Calculated properties

crystal  symmetry  case  theory  remark  result  lab value
rhombohedral PbPd5  R32, #155  -  HSE06  -  lowest optical-branch frequency at the BZ center (negative for an imaginary mode) 62.29 cm-1  -
rhombohedral AlBAs2  R3m, #160  -  r2SCAN  -  lowest optical-branch frequency at the BZ center (negative for an imaginary mode) 64.37 cm-1  -
trigonal GaIn2N3  P-3m1, #164  +1.5% uniaxial strain parallel to [0001]  PBEsol  -  lowest optical-branch frequency at the BZ center (negative for an imaginary mode) 101.7 cm-1  -
L12-ordered Pt3Co  -  -  EAM (force field)  -  lowest optical-branch frequency at the BZ center (negative for an imaginary mode) 107.0 cm-1  -
rhombohedral InZnPdBa  R3m, #160  -  HSE06  -  lowest optical-branch frequency at the BZ center (negative for an imaginary mode) 56.90 cm-1  -
hexagonal In2BaP2  P6_3/mmc, #194  -  PBEsol  -  lowest optical-branch frequency at the BZ center (negative for an imaginary mode) 32.15 cm-1; average lattice thermal conductivity at room temperature 6.640 W/mK; κ_ph(300 K) perpendicular to the c axis 7.770 W/mK; lattice thermal conductivity parallel to c (300 K) 4.380 W/mK; Tr(κ_L)/3 at room temperature with zero isotopic mass variance 6.681 W/mK  -
monoclinic ordered HgS0.25Se0.75  Cm, #8  same cell size and shape as Cd4SSe3  r2SCAN  -  lowest optical-branch frequency at the BZ center (negative for an imaginary mode) 11.94 cm-1  -
CsRb2BiF6  R3  -  PET-MAD-S 1.6 (machine-learned potential)  -  lowest optical-branch frequency at the BZ center (negative for an imaginary mode) 60.77 cm-1  -
hexagonal VZrTaN3  P-6, #174  -  SevenNet-0 (machine-learned potential)  -  lowest optical-branch frequency at the BZ center (negative for an imaginary mode) 91.86 cm-1  -
ZnIn4As4S  R3m  on the lattice of ZnIn4P4S  PBEsol  -  lowest optical-branch frequency at the BZ center (negative for an imaginary mode) 26.72 cm-1  -
monoclinic Na4H2O2BrCl  Pm, #6  -3% uniaxial strain parallel to [010]  HSE06  -  lowest optical-branch frequency at the BZ center (negative for an imaginary mode) 67.18 cm-1  -
RhMn  R-3m  -  PBEsol  not the ground state; doubtful  lowest optical-branch frequency at the BZ center (negative for an imaginary mode) 104.0 cm-1  -
trigonal Ga2Au2YMg  P-3m1, #164  -  PET-OMat-S (machine-learned potential)  -  lowest optical-branch frequency at the BZ center (negative for an imaginary mode) 24.25 cm-1  -
Cs3Na3P2  R-3m  -  r2SCAN  -  lowest optical-branch frequency at the BZ center (negative for an imaginary mode) 22.40 cm-1  -
monoclinic Cd3InZn  Cm, #8  same cell size and shape as ZnInGa3  PBEsol  -  lowest optical-branch frequency at the BZ center (negative for an imaginary mode) 45.02 cm-1  -
monoclinic V2MgS4  C2/m, #12  same cell size and shape as MgV2Se4  PBEsol  -  lowest optical-branch frequency at the BZ center (negative for an imaginary mode) 121.9 cm-1  -
cubic AlZnHgSc  F-43m, #216  same cell size and shape as ScAgZnAl  PBEsol  -  lowest optical-branch frequency at the BZ center (negative for an imaginary mode) 126.1 cm-1  -
Hf2TeSe4S2  C2  -  r2SCAN+rVV10  -  lowest optical-branch frequency at the BZ center (negative for an imaginary mode) 48.00 cm-1  -
orthorhombic AgNa2Br3  Immm, #71  -  r2SCAN  -  lowest optical-branch frequency at the BZ center (negative for an imaginary mode) 44.25 cm-1; orientationally averaged electronic relative permittivity ε_r,∞ 3.381; long-wavelength index of refraction (isotropic average) 1.839  -
monoclinic Mo2TiTa  C2/m, #12  -  EAM (force field)  -  lowest optical-branch frequency at the BZ center (negative for an imaginary mode) 92.53 cm-1  -
tetragonal Ga6P2As3Sb  P-4m2, #115  -  r2SCAN  -  lowest optical-branch frequency at the BZ center (negative for an imaginary mode) 50.96 cm-1  -
Pt3Al  Pm-3m  -0.8% biaxial strain in the (110) plane  CHGNet 0.3.0 (machine-learned potential)  -  lowest optical-branch frequency at the BZ center (negative for an imaginary mode) 46.16 cm-1  -
monoclinic PtPb2SeS2  C2/c, #15  -  MACE-MPA-0 (machine-learned potential)  -  lowest optical-branch frequency at the BZ center (negative for an imaginary mode) -120.3 cm-1  -
Tl3TeBr  C2/m  on the lattice of Tl3TeCl  rVV10  -  lowest optical-branch frequency at the BZ center (negative for an imaginary mode) 15.15 cm-1  -
monoclinic AlIn2P2Sb  Cm, #8  -  PBEsol  -  lowest optical-branch frequency at the BZ center (negative for an imaginary mode) 48.34 cm-1; average lattice thermal conductivity at room temperature 13.16 W/mK; Tr(κ_L)/3 at room temperature with zero isotopic mass variance 13.24 W/mK  -
Ba2AgAs  Fm-3m  -  MACE-MPA-0 (machine-learned potential)  -  lowest optical-branch frequency at the BZ center (negative for an imaginary mode) 64.13 cm-1  -
tetragonal CuKH2  I-42d, #122  -  r2SCAN  -  lowest optical-branch frequency at the BZ center (negative for an imaginary mode) 77.11 cm-1  -
Li2O  Pnma  +0.5% uniaxial strain along [010]  PBEsol  -  lowest optical-branch frequency at the BZ center (negative for an imaginary mode) 156.6 cm-1; orientationally averaged electronic relative permittivity ε_r,∞ 3.095; long-wavelength index of refraction (isotropic average) 1.759  unstrained Li2O (Fm-3m): electronic permittivity = 2.68 (infrared reflectivity); unstrained Li2O (antifluorite (C1), Fm-3m): refractive index = 1.644 (at 589 nm)
ScInGaN3  P3m1  -  r2SCAN  -  lowest optical-branch frequency at the BZ center (negative for an imaginary mode) 113.0 cm-1; average lattice thermal conductivity at room temperature 6.194 W/mK; κ_ph(300 K) perpendicular to the c axis 6.440 W/mK; lattice thermal conductivity parallel to c (300 K) 5.700 W/mK; Tr(κ_L)/3 at room temperature with zero isotopic mass variance 6.205 W/mK  -
MgYCuGa  F-43m  -  PBEsol  -  lowest optical-branch frequency at the BZ center (negative for an imaginary mode) 103.0 cm-1; electron-phonon interaction constant lambda 0.365; 300 K electron mean free path 8.895 nm  -
hexagonal Zr2NTe  P6_3/mmc, #194  -  HSE06  -  lowest optical-branch frequency at the BZ center (negative for an imaginary mode) 88.34 cm-1  -
rhombohedral ordered Cd0.6Hg0.4Se  R3m, #160  biaxial ε_∥ = -0.5%, (10-10) plane  r2SCAN  -  lowest optical-branch frequency at the BZ center (negative for an imaginary mode) 16.83 cm-1  -